DFT (PBE) predicts that Cs2SrTl4Bi2 in I4/mmm, tetragonal has a magnetic moment of 0.00 μB/atom.
r²SCAN+D4 gives AuS2I in C2/m, monoclinic a magnetic moment of 0.00 μB/atom.
HSE06 hybrid DFT gives AgIr(PO4)2 in P-1, triclinic a magnetic moment of 0.00 μB/atom.
r2SCAN meta-GGA gives elpasolite (dipotassium sodium hexafluoroaluminate) a magnetic moment of 0.00 μB/atom.
r2SCAN meta-GGA predicts that CsAgO2 in Cmcm has a magnetic moment of 0.00 μB/atom.
r²SCAN+rVV10 predicts that CaTm2Se4 in P2/m, monoclinic (remark: 4f moments left out) has a magnetic moment of 0.00 μB/atom.
r²SCAN+rVV10 predicts that NaBaP in P-62m has a magnetic moment of 0.00 μB/atom.
DFT (PBE) predicts that MgS (magnesium sulphide) in Pm-3n, cubic has a magnetic moment of 0.00 μB/atom.
HSE06 hybrid DFT predicts that La2ZnO4 in I4/mmm has a magnetic moment of 0.00 μB/atom.
r2SCAN meta-GGA gives HfAs in Fm-3m a magnetic moment of 0.00 μB/atom.
r²SCAN+rVV10 predicts that SnGeS2 in Pmn21 has a magnetic moment of 0.00 μB/atom.
r²SCAN+D4 predicts that CNI in R3m, rhombohedral has a magnetic moment of 0.00 μB/atom.
r²SCAN+D4 predicts that SbSI (antimony sulfide iodide) in Pmmn, orthorhombic has a magnetic moment of 0.00 μB/atom.
r²SCAN+rVV10 predicts that MnNbO4 in I41md, tetragonal has a magnetic moment of 0.67 μB/atom.
r²SCAN+U gives kotoite-type manganese orthoborate (remark: the magnetic order is undecided) a magnetic moment of 0.00 μB/atom.
r2SCAN meta-GGA predicts that NaOsO3 in Im-3, cubic has a magnetic moment of 0.00 μB/atom.
HSEsol predicts that CuPS in Pnma, orthorhombic has a magnetic moment of 0.00 μB/atom.
r2SCAN meta-GGA gives Mg2Cr5S7 in Cm a magnetic moment of 0.00 μB/atom.
r2SCAN meta-GGA gives Ba2ScPaO6 in P4/mmm, tetragonal a magnetic moment of 0.00 μB/atom.
r²SCAN+U gives Li3CoFeO5 in C2, monoclinic (remark: the magnetic order is undecided) a magnetic moment of 0.40 μB/atom.
r2SCAN meta-GGA predicts that Ca2Mg3N4 in P63/mmc has a magnetic moment of 0.00 μB/atom.
r2SCAN meta-GGA gives CoCu2Ga6 in I4/mmm, tetragonal a magnetic moment of 0.00 μB/atom.
r²SCAN+rVV10 predicts that Y2ThGeSe3 in Cc, monoclinic has a magnetic moment of 0.00 μB/atom.
r2SCAN meta-GGA gives CoOsNbO6 in P42nm, tetragonal a magnetic moment of 0.00 μB/atom.
DFT (PBE) gives LiGeTaO5 in C2/c, monoclinic a magnetic moment of 0.00 μB/atom.
r2SCAN meta-GGA gives BaMg2Sb2 in I4/mmm a magnetic moment of 0.00 μB/atom.
r2SCAN meta-GGA gives CoSi2 (cobalt disilicide) in Cmce, orthorhombic a magnetic moment of 0.00 μB/atom.
r2SCAN meta-GGA predicts that Cs2TlF5 in C2/m has a magnetic moment of 0.00 μB/atom.
r2SCAN meta-GGA predicts that lanthanum ytterbium oxide perovskite has a magnetic moment of 0.20 μB/atom.
rev-vdW-DF2 gives zavaritskite (bismuth oxide fluoride) a magnetic moment of 0.00 μB/atom.
DFT (PBE) gives Ca2FeMoO6 in P21/c, monoclinic a magnetic moment of 0.40 μB/atom. As measured, it has a saturation moment per atom of 0.37 μB (monoclinic double perovskite, ceramic, SQUID magnetometry).
r2SCAN meta-GGA gives GdTiMoN4 in Cmc21, orthorhombic a magnetic moment of 1.00 μB/atom.